[r2SCAN] strontium cobaltite [C2/m, #12]: computed smallest direct band-gap energy E_g,dir = 0.31 eV
[HSE06] SrGa2B2O7 [Cmcm, #63]: computed smallest direct band-gap energy E_g,dir = 6.11 eV, computed E_gap with SO coupling = 6.02 eV
[HSE06] magnesium ruthenium oxide MgRu2O6 [P4_2/mnm, #136]: computed smallest direct band-gap energy E_g,dir = 1.45 eV
[HSE06] barium hexatitanate [P-1, #2]: computed smallest direct band-gap energy E_g,dir = 4.42 eV, computed E_gap with SO coupling = 4.38 eV, density = 4.58 g/cm3, energy above the convex hull of competing phases = 10 meV atom⁻¹
[HSE06] AgZn2InS4 [I-42m]: computed smallest direct band-gap energy E_g,dir = 2.22 eV, computed E_gap with SO coupling = 2.21 eV [observed: Ag0.5In0.5ZnS2 (alloy): optical gap = 1.95 eV (solid solution of ZnS and AgInS2)]
[r2SCAN] calcium arsenide [R-3c, #167]: computed smallest direct band-gap energy E_g,dir = 1.71 eV, computed E_gap with SO coupling = 1.69 eV
[HSE06] alpha-gallia: computed smallest direct band-gap energy E_g,dir = 4.89 eV, density = 6.47 g/cm3, energy above the convex hull of competing phases = 29 meV atom⁻¹ [observed: smallest direct gap = 5.3 eV (α (corundum)), density = 6.44 g/cm³ (corundum, calculated from unit cell)]
[HSE06] GeNb2O6 [C2/c]: computed smallest direct band-gap energy E_g,dir = 2.95 eV, computed E_gap with SO coupling = 2.88 eV, density = 5.18 g/cm3, energy above the convex hull of competing phases = 38 meV atom⁻¹
[HSE06] Pr2Zr2O7 [Fd-3m] (remark: 4f levels left out): computed smallest direct band-gap energy E_g,dir = 5.33 eV, computed E_gap with SO coupling = 5.28 eV
[HSE06] Ag2CdGeSe4 [I-4, #82]: computed smallest direct band-gap energy E_g,dir = 1.15 eV
[HSE06] CaFe2O4-type BaLa2O4: computed smallest direct band-gap energy E_g,dir = 4.62 eV, computed E_gap with SO coupling = 4.51 eV
[HSE06] GdAlO3 perovskite [Pnma]: computed smallest direct band-gap energy E_g,dir = 6.83 eV [observed: optical gap = 7.08 eV (host exciton energy)]
[HSE06] zinc oxysulfate [C2/c, #15]: computed smallest direct band-gap energy E_g,dir = 5.74 eV
[HSE06] CuIn7Nb8F48 [R-3]: computed smallest direct band-gap energy E_g,dir = 2.19 eV
[HSE06] calcium platinum antimonide Ca3PtSb2 [Pnma, #62]: computed smallest direct band-gap energy E_g,dir = 0.38 eV, computed E_gap with SO coupling = 0.35 eV
[HSE06] Te4O9 [R-3, #148]: computed smallest direct band-gap energy E_g,dir = 3.76 eV
[r²SCANh] Y3NTe3 [P21/c]: computed smallest direct band-gap energy E_g,dir = 2.01 eV, computed E_gap with SO coupling = 1.81 eV, density = 5.53 g/cm3, energy above the convex hull of competing phases = 3 meV atom⁻¹
[HSE06] orthorhombic holmium orthoferrite (remark: 4f levels left out): computed smallest direct band-gap energy E_g,dir = 3.64 eV [observed: optical gap = 2.07 eV (taking the gap as direct, at room temperature, from a Tauc plot of absorbance, on a polycrystal)]
[HSE06] copper mercury indium telluride CuHgInTe3 [Cm, #8]: computed smallest direct band-gap energy E_g,dir = 0.55 eV
[HSE06] CaHf(BO3)2 [R-3]: computed smallest direct band-gap energy E_g,dir = 6.99 eV
[HSE06] rubidium lithium terbium chloride Rb2LiTbCl6 [Fm-3m, #225] (remark: 4f levels left out): computed smallest direct band-gap energy E_g,dir = 6.39 eV
[HSE06] KSmGeSe4 [P2_1, #4] (remark: 4f levels left out): computed smallest direct band-gap energy E_g,dir = 2.57 eV, computed E_gap with SO coupling = 2.46 eV [observed: band gap = 2.2 eV]
[HSE06] CABB double perovskite: computed smallest direct band-gap energy E_g,dir = 3.19 eV [observed: Cs2AgBiBr6 (Fm-3m): smallest direct gap = 2.5 eV (film, optical absorption)]
[HSE06] zinc manganese niobium oxide Zn2Mn2Nb2O9 [P-3c1, #165]: computed smallest direct band-gap energy E_g,dir = 3.58 eV, density = 5.56 g/cm3, energy above the convex hull of competing phases = 23 meV atom⁻¹